With TPSS, we obtain for YTiO3 (Pm-3m) (on the lattice of YAlO3) a calculated band gap of 0.00 eV. In the lab, unstrained YTiO3 (perovskite, Pnma) shows a band gap of 1.0 eV (Mott insulator).
Calculations on SiS2 (P6222) with DFT-r2SCAN yield a calculated band gap of 2.37 eV.
With GW (G0W0 from PBE), we obtain for CsN3 (P4/mmm) a calculated band gap of 6.05 eV.
With DFT-PBEsol, we obtain for Gd2Zn17 (R-3m) a calculated band gap of 0.00 eV.
With HSE06@PBE, we obtain for In2AsBr (P-6m2) (remark: doubtful: the step to a band edge, which was taken from another method's bands, may not hold here) a calculated band gap of 0.63 eV.
Calculations on WMoS4 (P-6m2) (at 0.5 GPa) with DFT-HSE06 yield a calculated band gap of 1.32 eV. Measurements on WMoS4 (alloy, P63/mmc) at ambient pressure find a band gap of 1.4 eV (photoluminescence at ambient conditions).
Calculations on Bi3SbSeTe5 (Pm) (uniaxial [100] strain of -0.8%) with PBE0@PBE yield a calculated band gap of 1.05 eV.
With GFN1-xTB (tight binding), we obtain for 2H-WS2 a calculated band gap of 1.85 eV. When WS2 (P63/mmc) is measured, the band gap is 1.35 eV (2H).